Simulation summary

When CoPt (P4/mmm) is measured, the ordered moment is 1.7 μB (for Co, on a powder).
Task: estimate the DFT-PBE result for L10 CoPt (P4/mmm).
Answer: electronic density of states near the Fermi level (within about 0.2 eV) 1.129 states/eV per atom, mean carrier speed at the Fermi energy 3.798 10⁵ m/s, spin polarization around the Fermi energy -64.21 % and largest atomic spin magnetic moment 1.953 μ_B

Q: What does rev-vdW-DF2 give for ordered Zr0.5Ti0.5Ir2 (F-43m)?
A: The theoretical bandgap is 0.0 eV.

Task: estimate the DFT-PBEsol result for the V-Pt compound VPt2 (Immm) (keeping the VNi2 lattice).
Answer: average nearest-neighbor distance 2.455 Å and mean distance between the platinum site and the 12 closest atoms 2.498 Å

Task: estimate the DFT-PBEsol result for MgZnSSe (R3m).
Answer: theoretical minimum direct band gap 1.574 eV

Task: estimate the DFT-PBEsol result for BaAl2ZrO6 (barium aluminum zirconium oxide) (P4/mmm).
Answer: CBM effective mass 0.58 m₀

When AlAs (F-43m) is measured, the Debye temperature is 417 K (cubic, 300 K).
Task: estimate the GFN1-xTB (tight binding) result for zinc-blende aluminium arsenide.
Answer: transverse wave speed c_T in a polycrystalline solid 2.655 km/s and Debye temperature (elastic) 317.2 K

Q: What does PET-OMAD-S (machine-learned potential) give for the Na-Pt-Al compound NaPt3Al (P6/mmm) (-2% strain applied along the [0001] axis)?
A: The energy relative to the unstrained structure is 5.070 meV per atom and the σ (uniaxial, tension positive) is -4.805 GPa.

Q: What does optB88-vdW give for Mo2S3Se (P21/m) (+1.5% uniaxial strain along [010], other dimensions held)?
A: The m_h* (harmonic average over directions) is 0.741 m₀.

Task: estimate the DFT-PBEsol result for silver chromium disulfide (C2/m).
Answer: minimum first-shell distance around S 2.343 Å and distance from sulfur to the furthest atom in its first coordination sphere 2.349 Å

Q: What does MACE-MPA-0 (machine-learned potential) give for CaMn3V4O12 (Im-3)?
A: The V/N is 11 A^3/atom.

As measured, ZrO2 (P42/nmc) has a volume of 11.16 Å³/atom (diffraction).
Q: What does vdW-DF give for ZrO2 (P42/nmc)?
A: The V/N is 12 A^3/atom.

Task: estimate the DFT-PBEsol result for the La-Pt compound LaPt5 (P6/mmm) (biaxially strained by +1.5% in the (0001) plane).
Answer: ε_⊥ (normal to the (0001) plane) -0.997 %